First-principles data

formula, symmetry, system, theory, remark, result, experiment
CrCo2Al, Fm-3m, -1% biaxial strain in the (001) plane, r2SCAN, -, mean atomic volume 11.3 Å^3/atom, -
trigonal Sn3Pb3Si2, "P3m1, trigonal", -, MACE-MPA-0 (machine-learned potential), -, bulk modulus 32 GPa, -
monoclinic MgMn3SeTe3, "C2, monoclinic", -, WC, -, net magnetization 0.00 μB/atom, -
ScRuCoP2, I-4m2, -, PBEsol, -, bulk modulus 199 GPa, -
orthorhombic Na2POF5, "Imm2, orthorhombic", -, PBEsol, without LO-TO splitting, highest-frequency Γ mode without LO–TO splitting 1050 cm⁻¹, -
tetragonal InTiGa2, "P4/mmm, tetragonal", -, PET-MAD-S 1.6 (machine-learned potential), -, lowest optical phonon frequency at Γ (imaginary shown as negative) 108.1 cm⁻¹, -
ilmenite MgTiO3, -, -, MS1, -, mean atomic volume 10.3 Å^3/atom, volume = 10.26 Å³/atom (diffraction)
MgCu2Se2, P-3m1, -, HSE06, -, theoretical minimum direct band gap 1.602 eV, -
D022 VNi3, -, "ε = +1.6% along [001], all other strain components zero", HSE06, without LO-TO splitting, highest-frequency Γ mode without LO–TO splitting 282 cm⁻¹, -
tetragonal AuAg2In, "I-4m2, tetragonal", -, LAK, doubtful: it includes the strain energy of another functional's geometry, E_form -0.04 eV/atom, -
trigonal Zr2C, "P-3m1, trigonal", fixed Nb2C cell, PBEsol, -, DOS within ~0.2 eV of EF 0.722 states/eV per atom; Fermi-surface average of vF 3.458 10⁵ m/s, -
trigonal Ga3Al3P2As4, "P3m1, trigonal", -, HSE06, -, effective mass of electrons 0.18 m_e, -